DFT results

| Crystal | Symmetry | System | experimental value | Functional | Remark | Result |
|---|---|---|---|---|---|---|
| AgCs₂As | Cmcm | neutral Cs(Ag), cell size N_atoms = 32 | - | RS-DDH | - | calculated maximum gap around the Fermi energy 1.423 eV; calculated HOMO-LUMO gap 1.423 eV |
| NbLi₃O₄ | I4̄3m | Ag(Li), substituted fraction x = 1/12 | - | GLLB-SC | - | calculated maximum gap around the Fermi energy 5.119 eV; calculated HOMO-LUMO gap 5.119 eV |
| orthorhombic CuGeO₃ | - | - | band gap = 3.5 eV (orthorhombic chain germanate, optical absorption) | optB88-vdW | not the ground state; doubtful | calculated maximum gap around the Fermi energy 0.468 eV |
| InNaSb | P1 | As(Sb) (8-fold site), substituted fraction x = 1/12 | - | PBE0 | doubtful | calculated maximum gap around the Fermi energy 0.825 eV; calculated HOMO-LUMO gap 0.825 eV |
| Zn₃Cd₂S₂Se₃ | Imm2 | In(Zn) (next to 2 S and 2 Se), substituted fraction x = 1/9 | - | HSE06 | doubtful: a hybrid seldom loses a moment, so this one has probably kept a false state from its start | calculated maximum gap around the Fermi energy 1.636 eV; calculated HOMO-LUMO gap 0.000 eV; total spin magnetic moment of the cell 0.000 Bohr magnetons; maximum site-projected spin moment 0.000 Bohr magnetons |
| Sb₂AsS₂ | C2/m | Na(Sb) (5-fold site), substituted fraction x = 1/12 | - | r²SCAN+D3(BJ) | - | calculated maximum gap around the Fermi energy 0.487 eV; calculated HOMO-LUMO gap 0.000 eV |
| Al₄GaIn₃P₈ | P3m1 | Si(Ga), substituted fraction x = 1/4 | - | HSE06 | doubtful | calculated maximum gap around the Fermi energy 0.885 eV; total spin magnetic moment of the cell 0.500 Bohr magnetons; maximum site-projected spin moment 0.028 Bohr magnetons |
| Lu2TaNbO8 | P2 | Ti substituting for Lu (site 2 of 2), 1 in 4 | - | HSE06 | - | calculated maximum gap around the Fermi energy 2.628 eV; calculated HOMO-LUMO gap 2.536 eV; total spin magnetic moment of the cell 1 Bohr magnetons; maximum site-projected spin moment 0.721 Bohr magnetons |
| Hf2TiSiO8 | I-4m2 | - | - | HSEsol | - | calculated maximum gap around the Fermi energy 5.409 eV; calculated HOMO-LUMO gap 5.409 eV |
| ZnCdSSe | Pmm2 | - | Cd0.5Zn0.5S0.5Se0.5 (wurtzite, P63mc): band gap = 2.43 eV (film, 300 K, optical transmission) | MS0 | - | calculated maximum gap around the Fermi energy 1.506 eV; calculated HOMO-LUMO gap 1.506 eV |
| Ga₃InS₄ | R3m | neutral V(S) (site 2 of 4), cell size N_atoms = 32 | - | HSE06+D3(BJ) | - | calculated maximum gap around the Fermi energy 1.330 eV; calculated HOMO-LUMO gap 1.330 eV |
| Cd₄SeTe₃ | Pc | - | - | HSE06 | - | calculated maximum gap around the Fermi energy 1.304 eV; calculated HOMO-LUMO gap 1.304 eV |
| Hf₂SSe₃ | P3m1 | Zr(Hf) (next to 6 Se), substituted fraction x = 1/8 | undoped Hf2SSe3 (alloy, P-3m1): band gap = 1.35 eV (300 K, optical absorption edge) | r²SCAN+D3(BJ) | - | calculated maximum gap around the Fermi energy 0.741 eV; calculated HOMO-LUMO gap 0.741 eV |
| Ag3PS4 | Pmn21 | Te substituting for S (site 2 of 3), 1 in 16 | undoped Ag3PS4 (Pmn21): band gap = 2.43 eV (powder, diffuse reflectance) | DD-r²SCANH | - | calculated maximum gap around the Fermi energy 2.015 eV; calculated HOMO-LUMO gap 2.015 eV |
| GaSr₂BaO₄F | I4/mcm | P(O), substituted fraction x = 1/16 | - | HSE06 | - | calculated maximum gap around the Fermi energy 2.169 eV; calculated HOMO-LUMO gap 2.078 eV; total spin magnetic moment of the cell 1 Bohr magnetons; maximum site-projected spin moment 0.372 Bohr magnetons |
| KH3Cu2P2O8F2 | C2/m | - | - | DD-RSH-CAM | doubtful | calculated maximum gap around the Fermi energy 8.199 eV |
| Bi₂Pb₃S₆ | C2/m | Al(Pb) (site 3 of 3), dopant: Al, 8.33% | - | AM05 | - | calculated maximum gap around the Fermi energy 0.725 eV; calculated HOMO-LUMO gap 0.000 eV |
| AlGa₆InP₈ | P1 | neutral V(Ga) (site 4 of 6), cell size N_atoms = 32 | - | SCAN+rVV10 | - | calculated maximum gap around the Fermi energy 0.463 eV; calculated HOMO-LUMO gap 0.000 eV |
| ZrBrCl | - | Se(Cl) in a sheet, dopant: Se, 12.5% | - | HSE06 | doubtful: the step to a band edge, which was taken from another method's bands, may not hold here | calculated maximum gap around the Fermi energy 0.843 eV; calculated HOMO-LUMO gap 0.843 eV |
| Zn₃Cd₂S₂Te₃ | R3m | - | - | DD-RSH-CAM | - | calculated maximum gap around the Fermi energy 1.241 eV; calculated HOMO-LUMO gap 1.241 eV |
| TaCu₂TlS₄ | Pm | - | - | HSE06 | - | calculated maximum gap around the Fermi energy 2.862 eV; calculated HOMO-LUMO gap 2.862 eV |
| PbHgSSe | P3m1 | Sb substituting for Pb, 25% Sb | - | HSE06 | - | calculated maximum gap around the Fermi energy 1.127 eV; calculated HOMO-LUMO gap 0.000 eV |
| Bi6MoO12 | R-3 | P substituting for O (next to 2 Bi), 1 in 24 | - | DD-r²SCANH | doubtful: the cells may differ in a second way, such as a distortion that only some of them made, so their differences needn't come from the stated change | calculated maximum gap around the Fermi energy 2.057 eV; calculated HOMO-LUMO gap 2.057 eV |
| wolframite-type VInO₄ | - | C(O) (4-fold site), substituted fraction x = 1/32 | - | HSE06 | doubtful: the cells may differ in a second way, such as a distortion that only some of them made, so their differences needn't come from the stated change | calculated maximum gap around the Fermi energy 2.212 eV; calculated HOMO-LUMO gap 2.212 eV |